Simulation summary

| crystal | symmetry | system | functional | remark | mean atomic volume [A^3/atom] | measured |
|---|---|---|---|---|---|---|
| FeGa | Cmcm, #63 | - | hybrid DFT (HSE06) | not the ground state | 14.2 | FeGa (R-3m): volume 13.33 Å³/atom (diffraction) |
| Ra3SrTe4 | Cmmm | - | PET-MAD-S 1.6 (machine-learned potential) | - | 45.4 | - |
| Cr2PdNi3P3 | Amm2 | - | HSEsol | - | 11.7 | - |
| WAlO₄ | Cmmm, #65 | +1.2% biaxial strain in the (010) plane | hybrid DFT (HSE06) | - | 10.0 | unstrained WAlO4 (C2/m): volume 9.78 Å³/atom (diffraction) |
| Ag₂CdSnSe₂Te₂ | Fmm2, #42 | - | PET-MAD-S 1.6 (machine-learned potential) | - | 30.9 | - |
| ordered MoS₁.₅Te₀.₅ | Pm, #6 | - | HSE06+D3(BJ) | - | 18.3 | - |
| Cs2SrMg2S4 | C2/m | -0.8% biaxial strain in the (001) plane | DFT (r2SCAN) | - | 29.5 | - |
| Rb₂AgRhH₆ | P3̄m1, #164 | - | PET-MAD-S 1.6 (machine-learned potential) | - | 16.4 | - |
| tricopper silicide | Pmmm, #47 | - | MACE-MPA-0 (machine-learned potential) | - | 12.2 | - |
| ordered ScTe₀.₅Se₁.₅ | P4̄m2, #115 | - | SevenNet-0 (machine-learned potential) | - | 22.6 | - |
| V₂MoFe | Fm3̄m, #225 | - | r²SCAN-L | - | 13.0 | - |
| CaIrAs | P-6m2 | - | rMS-RPBEl | - | 21.7 | - |
| Be₂CdZn₂S₅ | R3m, #160 | +1% biaxial strain in the (11-20) plane | r²SCAN+D4 | - | 18.5 | - |
| D022 TaNi3 | I4/mmm | +2.4% biaxial strain in the (100) plane | r²SCAN+SOC | - | 12.2 | unstrained TaNi3 (I4/mmm): volume 12.26 Å³/atom (diffraction) |
| Cs2SrZnBi2 | P-4m2 | - | HSE12 | - | 42.6 | - |
| RbNaAuSb | Ama2, #40 | - | DFT-LDA | - | 29.7 | - |
| cubic perovskite lanthanum orthoferrite | - | - | hybrid DFT (HSE06) | - | 12.0 | LaFeO3 (Pnma): volume 12.14 Å³/atom (275 K, diffraction) |
| CuAu-type copper gallium selenide | - | - | PET-OMAD-S+D3(BJ) (machine-learned potential) | - | 20.8 | CuGaSe2 (I-42d): volume 21.76 Å³/atom (293 K, diffraction) |
| Sb₂Al₂PAs₃ | R3m, #160 | - | SevenNet-0 (machine-learned potential) | - | 27.8 | - |
| Mg₂OS | Pmmn, #59 | at 2 GPa | vdW-DF2 | - | 14.6 | - |
| IrSnTe₄ | C2/m, #12 | +1.5% uniaxial strain along [001] | DFT-LDA | - | 27.0 | - |
| Mg₃BeO₄ | Cm, #8 | - | PET-OMAD-S (machine-learned potential) | - | 10.6 | - |
| AlSCl | P21/m | - | HSE06+D3 | - | 25.8 | - |
| Sr₃In₄ | Immm, #71 | - | hybrid DFT (HSE06) | - | 33.9 | - |